Simulation summary

Crystal	Space group	experiment	Functional	Volume [Å³ per atom]
corundum-type Ti2O3	R-3c, rhombohedral	volume = 10.53 Å³/atom (diffraction)	GGA-PBEsol	10